Simulation summary

- Hf2TiS3Se3 (R3): PET-OMat-S+D3(BJ) (machine-learned potential) average volume per atom 22 Å3/atom
- CaIrO3 (Pnma): HISS DOS within ~0.4 eV of EF 0.295 states/eV per atom
- Rh4Pt5Zn (P4/mmm), (101) facet, 5.4 Å thick: HSE06 electron work function 5.1 eV
- HfNbTi3C5 (I4mm): SevenNet-0 (machine-learned potential) ΔHf -0.8 eV atom⁻¹
- TiMn2O6 (P-31m): EV93 (remark: not the ground state) electron effective mass m* 0.90 m0
- AgAlSe2 (Fdd2): PET-OMat-S (machine-learned potential) average volume per atom 25 Å3/atom; vs experimental value: AgAlSe2 (I-42d): volume 23.83 Å³/atom (diffraction)
- δ-AuSn, Cr_Au defect, substituted fraction x = 1/16: PBEsol (remark: doubtful) DOS within ~0.4 eV of EF 0.365 states/eV per atom, net spin magnetic moment per cell 4.054 μ_B
- EuAgSeF (P4/nmm): HSE06 maximum site-projected spin moment 6.851 μ_B
- Mg2HgS3 (Fdd2), (010) facet, 12.1 Å thick: HSE06 electron affinity χ 3.8 eV
- NbMnIrAl (F-43m), Ga_Al defect, dopant: Ga, 25%: r2SCAN (remark: doubtful: the average over energy may be far from the value at the Fermi level itself, and can even change the other way) DOS within ~0.4 eV of EF 0.133 states/eV per atom
- α-NiMoO4, W_Mo defect (site 1 of 2), dopant: W, 12.5%: PBEsol+DMFT largest paramagnetic-state d-shell local moment at long times 1.847 μ_B, largest instantaneous d-shell moment m_inst 1.896 μ_B
- TiTaGe (P31m): optB88-vdW DOS within ~0.4 eV of EF 0.800 states/eV per atom
- SrYBS4 (P2_1/m): PBE0 computed largest Eg near the Fermi energy 3.345 eV, computed ε(lowest unoccupied) − ε(highest occupied) 3.345 eV
- L12 UIr3, (111) facet, 4.6 Å thick: r2SCAN average nearest-neighbor distance 2.713 angstrom, separation of the film's two opposite outermost atomic planes 2.616 angstrom, minimum atomic pair distance r_min 2.683 angstrom
- Ru7IrSi8 (Fmmm), neutral Si vacancy (next to 2 Ir and 6 Ru), 32-atom cell: r2SCAN mean outward relaxation of the nearest neighbours around the defect 0.038 angstrom, largest displacement magnitude among host-lattice atoms 0.101 angstrom
- AlVNb2O8 (Cm): r2SCAN net magnetization 0.2 μB/atom
- Cu11Al (P-62m): OFR2 (remark: doubtful) DOS within ~0.4 eV of EF 0.283 states/eV per atom
- MoSeTe (P6_3mc), free-standing 2D crystal, 1 layer thick: HSE06 (remark: doubtful) electron affinity χ 4.1 eV
- MgHg3SeTe3 (P1): PBEsol (remark: doubtful: it relaxed to a cell whose proportions differ from the given one's by over 8%) average volume per atom 33 Å3/atom
- Mo2BC (Cmcm): HSE06 DOS within ~0.4 eV of EF 0.297 states/eV per atom
- Ni2ZrGe2 (I4/mmm), (100) facet, 5.7 Å thick: r2SCAN average nearest-neighbor distance 2.380 angstrom, separation of the film's two opposite outermost atomic planes 4.409 angstrom, minimum atomic pair distance r_min 2.230 angstrom
- Zn6S3Se2Te (Cm), neutral Te_Se defect (site 1 of 2), 36-atom supercell, referenced to the pure elements: LDA (remark: doubtful: it includes the strain energy of another functional's geometry) ΔEf 0.7 eV
- V5Ga3 (I-4m2), neutral Vac_Ga defect (next to 2 Ga and 10 V), 32-atom supercell: r²SCAN+D3(BJ) DOS within ~0.4 eV of EF 0.726 states/eV per atom
- V2Al3 (P4_132), (001) facet, 8.3 Å thick: HSEsol computed VBM–CBM gap 0.0 eV
- FeCo2Ga (Fm-3m), (110) surface, 4.0 Å film: r2SCAN DOS within ~0.2 eV of EF 0.666 states/eV per atom, DOS spin polarization near EF -54.18 %, maximum site-projected spin moment 3.057 μ_B
- YNi2Ga (P63/mmc): LDA (remark: doubtful: it includes the strain energy of another functional's geometry) ΔHf -0.6 eV atom⁻¹
- KLiS (P4/nmm), (100) surface, 8.5 Å film: r2SCAN valence band maximum below the vacuum level 4.1 eV
- LaIr2Ga2 (P4/nmm): r²SCAN+rVV10 DOS within ~0.2 eV of EF 0.429 states/eV per atom
- Cu4CoSnSiS7 (P1): MS1 (remark: not the ground state; doubtful: it includes the strain energy of another functional's geometry) mixing energy relative to Cu4CoSi2S7 and Cu4CoSn2S7 in the C2 structure 3.647 meV/atom
- TaPd6Bi (P4/mmm): r2SCAN a 4.002 angstrom, cell parameter along the c axis 8.150 angstrom
- Ba3CuIn (C2/m): r2SCAN DOS within ~0.4 eV of EF 0.993 states/eV per atom
- HfTiNi2Si2 (Amm2): HSE06 DOS within ~0.4 eV of EF 0.358 states/eV per atom